Calculations on AlC$_2$F$_4$Lu$_3$ (space group Cm, No. 8) with optB88-vdW yield a theoretical band gap of 1.33 eV.
With DFT-PBEsol, we obtain for B5N4Sb (space group I-4m2) a theoretical band gap of 0.00 eV.
With SCAN+rVV10, we obtain for C$_2$Hf$_3$NbSi$_2$ (space group P3m1, No. 156) a theoretical band gap of 0.00 eV.
Calculations on LaS$_3$Se$_2$TeTl$_3$Y$_2$ (space group Cm, No. 8) with DFT-PBEsol yield a theoretical band gap of 1.26 eV.
Calculations on AgGaMg$_2$Se$_4$ (space group I-42m, No. 121) with DFT-PBEsol yield a theoretical band gap of 1.33 eV.
Calculations on ordered Ga$_{0.4}$Al$_{0.6}$N (space group R3m, No. 160) (-2.4% equibiaxial strain in (0001)) with HLE17 yield a theoretical band gap of 3.52 eV. As measured, Ga0.4Al0.6N (alloy, wurtzite, P63mc) has a band gap of 4.72 eV (film, 295 K, optical transmission).
Calculations on LiRbS$_2$Zn (space group C2/c, No. 15) (+3% equibiaxial strain in (100)) with HISS yield a theoretical band gap of 4.07 eV.
Calculations on MgPdTe (space group F-43m, No. 216) with r²SCAN-L yield a theoretical band gap of 0.00 eV.
With DD-RSH-CAM, we obtain for BiLiSr (space group P6$_3$/mmc, No. 194) a theoretical band gap of 1.00 eV.
Calculations on Cs2ZnSi (space group Cmcm) with HISS yield a theoretical band gap of 1.01 eV.
With DFT-HSE06, we obtain for Cd2Zn3S4Te (space group R3m) (on the lattice of Mg2Zn3S4Te) a theoretical band gap of 0.55 eV.
Calculations on MgO$_8$P$_2$Sn (space group C2/m, No. 12) (-1% equibiaxial strain in (100)) with DFT-HSE06 yield a theoretical band gap of 4.98 eV.
Calculations on BiIn$_4$P$_3$ (space group P-43m, No. 215) with rSCAN yield a theoretical band gap of 0.00 eV.
Calculations on In2Al3As3P2 (space group Imm2) with DFT-HSE06 yield a theoretical band gap of 1.90 eV.
With HISS, we obtain for Mo$_2$Si$_4$TaTi (space group Pmm2, No. 25) ([010] axis strained uniaxially by -1.5%) a theoretical band gap of 0.00 eV.
Calculations on Pb$_2$Si$_3$ (space group C2/m, No. 12) with HSE12s yield a theoretical band gap of 0.00 eV.
With PBE0, we obtain for CMgN$_2$ (space group R-3m, No. 166) a theoretical band gap of 5.93 eV.
Calculations on AuNi$_4$ (space group R-3m, No. 166) (pressure: 8 GPa) with DFT (LDA) yield a theoretical band gap of 0.00 eV.
With DFT-HSE06, we obtain for Bi$_2$BrS$_4$Sc (space group C2/m, No. 12) a theoretical band gap of 2.58 eV.
Calculations on CeO$_4$Sn (space group P4/mmm, No. 123) (-3% equibiaxial strain in (001)) with rev-vdW-DF2 yield a theoretical band gap of 0.57 eV.
With PBEsol+U, we obtain for GaO$_4$V (space group Cmcm, No. 63) a theoretical band gap of 3.32 eV.
With DD-r²SCANH, we obtain for Ag$_2$Se$_3$Si (space group Cmc2$_1$, No. 36) a theoretical band gap of 1.71 eV.
With DFT-HSE06, we obtain for ClK$_2$O$_6$Y (space group Fm-3m, No. 225) a theoretical band gap of 2.56 eV.
With PBE0-1/3, we obtain for GeSi$_4$Sn (space group P3m1, No. 156) (pressure: 4 GPa) a theoretical band gap of 1.63 eV.